Computed values

| Crystal | Space group | System | observed | Functional | Remark | Result |
|---|---|---|---|---|---|---|
| ZnAl(PO<sub>4</sub>)F<sub>2</sub> | Pna2<sub>1</sub>, no. 33 | - | - | DFT-HSE06 | - | ΔH<sub>f</sub> -2.65 eV per atom |
| L12 Fe3Pt | Pm-3m | (111) surface | - | RPBE | - | RPBE ΔE<sub>ads</sub>(*C) 2.19 eV; RPBE ΔE<sub>ads</sub>(*O) -0.67 eV; ΔE_C* − ΔE_O* (RPBE) 2.87 eV |
| NaSrCu<sub>2</sub>ScZrSe<sub>6</sub> | P2<sub>1</sub>, no. 4 | (10-1) surface, against: TiO2 | - | DFT-r2SCAN | about 1.8 eV less on a face of like energy | depth of the valence band maximum below the vacuum level in semilocal DFT 4.39 eV; EA (semi-local DFT) 3.69 eV |
| stibioclaudetite (SbAsO<sub>3</sub>) | - | - | - | r2SCAN+rVV10 | - | volumetric mass density 5.12 g/cm3; decomposition energy ΔE<sub>d</sub> (compound minus competing phases) -15 meV/atom; cohesive energy per atom 4.27 eV per atom |
| BiInF<sub>8</sub> | Cmmm, no. 65 | - | - | HSE06+D3 | - | net magnetic moment μ 0.00 μB/atom |
| CrWO6 | P21/c | (100) surface | - | r2SCAN+rVV10 | the crystal distorts in a learned potential | depth of the valence band maximum below the vacuum level in semilocal DFT 8.89 eV; EA (semi-local DFT) 6.61 eV |
| Mo31Rh5Al4 | P4/mmm | - | - | DFT-r2SCAN | - | shear modulus G 114 GPa; Young's modulus of elasticity 298 GPa |
| CaNiSi<sub>2</sub>O<sub>6</sub> | C2/c, no. 15 | - | - | r2SCAN+U | - | largest local moment 1.73 Bohr magnetons; saturation magnetisation μ_0M_s 0.00 T; energy change from FM to the most stable non-FM ordering -2 meV per magnetic atom |
| Ta<sub>2</sub>Sb<sub>3</sub>S<sub>4</sub> | P-1, no. 2 | - | - | r2SCAN+D4 | - | average volume per atom 23.9 Å3/atom |
| Bi2Ti4O11 | C2/c | - | - | DFT-r2SCAN | - | r2SCAN high-frequency relative permittivity 6.08 |
| Ca<sub>4</sub>Nb<sub>2</sub>O<sub>9</sub> | P2<sub>1</sub>/c, no. 14 | (10-1) surface | - | DFT-r2SCAN | - | E<sub>surf</sub> 1.13 J m-2 |
| CsNb<sub>3</sub>O<sub>8</sub> | C2/m, no. 12 | - | - | DFT-HSE06 | - | net magnetic moment μ 0.00 μB/atom |
| LaAl<sub>2</sub>N<sub>3</sub> | Cmc2<sub>1</sub>, no. 36 | - | - | DFT-HSE06 | - | net magnetic moment μ 0.00 μB/atom |
| tantalum disilicide | I4/mmm, no. 139 | - | TaSi2 (P6222): density 9.08 g/cm³ | DFT-r2SCAN | - | volumetric mass density 9.05 g/cm3; decomposition energy ΔE<sub>d</sub> (compound minus competing phases) 82 meV/atom; cohesive energy per atom 6.14 eV per atom; DOS at E<sub>F</sub> 0.26 per eV per atom |
| ordered Sr<sub>0.5</sub>Ca<sub>0.5</sub>SO<sub>4</sub> | Pmmn, no. 59 | gap: HSE06, wavelength: 589, thickness: 500 | - | r2SCAN with independent particles and HSE06's gap, at long wavelengths | - | independent-particle refractive index in the long-wavelength limit 1.59; independent-particle birefringence Δn in the long-wavelength limit 0.036 |
| K<sub>2</sub>CaBr<sub>4</sub> | Pbam, no. 55 | - | - | r2SCAN+rVV10 | - | net magnetic moment μ 0.00 μB/atom |
| langasite-type CTGS | - | - | - | DFT-r2SCAN | without LO-TO splitting | highest phonon wavenumber at q = 0 (without LO–TO splitting) 998 cm^-1 |
| ordered Hf<sub>1.5</sub>Zr<sub>1.5</sub>Ni | Amm2, no. 38 | - | - | DFT-r2SCAN | - | shear modulus G 37 GPa; Young's modulus of elasticity 99 GPa |
| LaNb<sub>7</sub>O<sub>19</sub> | P321, no. 150 | - | - | DFT-r2SCAN | - | ΔH<sub>f</sub> -3.01 eV per atom |
| AlVO3 | R-3 | ion: Cu, by: interstitial, directions: 1 | - | r2SCAN+U (on a learned potential's structures, which DFT didn't relax again where its forces were small, with any size correction from that potential's own relaxations) | here with no correction for the supercell's size | E<sub>m</sub> (Cu_i, lowest-barrier path) 1.66 eV |
| Bi<sub>3</sub>B<sub>4</sub>Br<sub>5</sub> | P1, no. 1 | - | - | r2SCAN+rVV10 | - | ΔH<sub>f</sub> -0.42 eV per atom |
| RaAcS2 | Fd-3m | - | - | DFT-r2SCAN | - | average volume per atom 31.7 Å3/atom |
| Pb2As2O7 | Imma | - | - | DFT-HSE06 | - | theoretical smallest direct band-gap energy E<sub>g</sub>,dir 2.47 eV |
| TlAgZn<sub>7</sub>Be<sub>7</sub>S<sub>16</sub> | P1, no. 1 | - | - | r2SCANh | - | net magnetic moment μ 0.00 μB/atom |
| spinel cadmium thioaluminate | - | - | CdAl2S4 (I-4): volume 22.82 Å³/atom (diffraction) | HSEsol | - | average volume per atom 19.0 Å3/atom |
| Sc<sub>7</sub>HfW<sub>11</sub>SbO<sub>48</sub> | P1, no. 1 | - | - | DFT-r2SCAN | - | bulk elastic modulus 34 GPa |
| Pb<sub>2</sub>(BF<sub>4</sub>)F<sub>3</sub> | R-3m, no. 166 | (02-21) surface | - | r2SCAN+rVV10 | perhaps lowered by a distortion | E<sub>surf</sub> 0.17 J m-2 |
| BeGa<sub>2</sub>O<sub>4</sub> | R-3, no. 148 | - | - | r2SCAN+rVV10 | - | net magnetic moment μ 0.00 μB/atom |
| Hf2NbSb2 | P4/nmm | - | - | DFT-r2SCAN | - | ΔH<sub>f</sub> -0.49 eV per atom |
| Cr<sub>2</sub>VBO<sub>6</sub> | Pnma, no. 62 | - | - | DFT-r2SCAN | - | volumetric mass density 4.66 g/cm3; decomposition energy ΔE<sub>d</sub> (compound minus competing phases) 4 meV/atom; cohesive energy per atom 6.03 eV per atom |
| TiCu<sub>2</sub>Al<sub>2</sub>Si<sub>3</sub>P<sub>8</sub> | P-4, no. 81 | - | - | DFT-r2SCAN | - | average volume per atom 18.9 Å3/atom |
| Gd<sub>2</sub>W<sub>4</sub>O<sub>15</sub> | P2<sub>1</sub>/c, no. 14 | neutral oxygen vacancy (VO), O-rich | - | DFT-r2SCAN | - | defect formation enthalpy ΔH<sub>f</sub> 5.22 eV |